With DFT (PBEsol), we obtain for wolframite-type MgWO₄ (-0.8% biaxial strain in the (100) plane) (remark: without LO-TO splitting) a top optical phonon of 905 cm-1. Experimentally, unstrained MgWO4 (wolframite, P2/c) has a highest zone-centre phonon of 916.8 cm⁻¹ (single crystal, Raman scattering).
With DFT (PBE), we obtain for SiO₂ in I4₁/amd a bulk modulus of 222 GPa. As measured, SiO2 (P42/mnm) has a bulk modulus of 300 GPa (polycrystal, ultrasonic velocities and Archimedes density).
With LAK, we obtain for TiVO₄ in I4̄m2 (-3% biaxial strain in the (110) plane) a calculated band gap of 0.00 eV.
With DFT (PBE), we obtain for TaMoN₂ in C2/m (-0.8% uniaxial strain along [010]) a longest distance from Ta to its first shell of neighbours of 2.248 Å and a mean transverse strain of 0.212 %.